Simulation summary

rhombohedral Ag2AuIrLu4 (#166) (-3.6% uniaxial strain along [0001], other dimensions held) was studied in revPBE, where its density of states within about 0.2 eV of the Fermi level equals 0.578 states/eV per atom, its energy relative to the unstrained cell equals 16.29 meV/atom and its uniaxial stress, positive in tension equals -7.334 GPa.
In4P2AsSb (Cm) was studied in DFT (r2SCAN) (remark: without LO-TO splitting), where its top optical phonon equals 307 cm⁻¹.
Cs2ZrI6 (Fm-3m) was studied in DFT-PBE, where its volume equals 48.9 Å³ per atom.
Within r2SCAN+rVV10, rhombohedral ordered MgSn0.5Ge0.5O3 (#146) (+2% uniaxial strain along [11-20]) is found to have a mean electron mass of 0.31 electron masses.
In6AlP5As2 (I4mm) was studied in PET-OMAD-S (machine-learned potential), where its volume equals 20.8 Å³ per atom.
wurtzite InAs (#186) was studied in DFT-PBE (remark: without LO-TO splitting), where its top optical phonon equals 201 cm⁻¹. When InAs (P63mc) is measured, the highest zone-centre phonon is 217.2 cm⁻¹ (nanostructure, 78 K, Raman scattering).
Within MACE-MPA-0 (machine-learned potential), rhombohedral ordered AlP0.6Sb0.4 (#160) is found to have an energy of formation of -0.37 eV per atom.
Within AM05, t-ZrO2 is found to have a calculated band gap of 4.00 eV. Measurements on ZrO2 (P42/nmc) find a band gap of 5.8 eV (tetragonal).
Within PBE0, zinc blende ZnSe is found to have a calculated band gap of 2.84 eV. In experiments on it, the band gap is 2.67 eV (300 K, direct).
orthorhombic AlYSi (#63) (on the lattice of YAlGe) was studied in vdW-DF-C09, where its calculated band gap equals 0.00 eV.
SnSi4C5 (R3m) was studied in DFT-PBE, where its calculated band gap equals 1.09 eV.
Within DFT-PBE, Li2RhNi2C2 (Pbam) is found to have a net moment of 0.00 μB per atom.
KBr (Fm-3m) (on the lattice of KCl) was studied in WC, where its hole mass (harmonic mean over directions) equals 1.048 m_e.
Within DFT-PBE, hexagonal ZnGeN2 (#187) (on the lattice of ZnSiN2) is found to have a density of states within about 0.2 eV of the Fermi level of 0.277 states/eV per atom and a mean Fermi velocity of 4.306 10⁵ m/s.
Within Stillinger-Weber (force field), trigonal HgCd2S2Se (#156) is found to have a bulk modulus of 59 GPa.
cubic ordered Zr0.5Ti0.5Ir2 (#216) was studied in DFT-PBEsol, where its lattice constant a equals 7.279 Å, its density equals 15.64 g/cm³, its mean distance to the nearest neighbour equals 2.718 Å, its shortest distance from Ir to its first shell of neighbours equals 2.568 Å and its longest distance from Ir to its first shell of neighbours equals 2.579 Å.
Within DFT-PBEsol, orthorhombic TiMnSrSe4 (#74) (+1.5% biaxial strain in the (001) plane) is found to have a net moment of 0.71 μB per atom.
tetragonal Mn2LaNaO6 (#123) (+0.8% uniaxial strain along [110]) was studied in DFT-PBEsol (remark: not the ground state), where its largest spin moment on one atom equals 2.630 μB, its energy relative to the unstrained cell equals 0.507 meV/atom and its uniaxial stress, positive in tension equals 2.101 GPa.
Within MACE-MPA-0 (machine-learned potential), Ba2HgZnO4 (P4/mmm) (+2% biaxial strain in the (001) plane) is found to have an energy relative to the unstrained cell of 6.066 meV/atom and a mean in-plane stress, positive in tension of 2.414 GPa.
Within DFT-PBEsol, LaRh3 (R-3m) (-1% uniaxial strain along [11-20]) is found to have a density of states within about 0.4 eV of the Fermi level of 0.936 states/eV per atom, an energy relative to the unstrained cell of -0.463 meV/atom and a uniaxial stress, positive in tension of -0.824 GPa.
Within PBE+D3(BJ), hexagonal WReS2Se2 (#187) is found to have an energy of formation of -0.51 eV per atom.
wurtzite AlN (P63mc) (+1.2% shear strain between [0001] and [1-100]) was studied in MACE-MPA-0+D3(BJ) (machine-learned potential), where its energy relative to the unstrained cell equals 0.500 meV/atom and its shear stress equals 1.270 GPa.
trigonal MoNbSe3Te (#156) (-1.6% biaxial strain in the (0001) plane) was studied in PBE+D3(BJ), where its volume equals 21.0 Å³ per atom.
monoclinic InSc5N6 (#12) was studied in DFT-PBEsol, where its lattice constant a equals 16.48 Å, its lattice constant b equals 3.188 Å, its lattice constant c equals 5.508 Å, its density equals 5.151 g/cm³, its mean distance to the nearest neighbour equals 2.217 Å and its β of the conventional cell equals 109.3 °.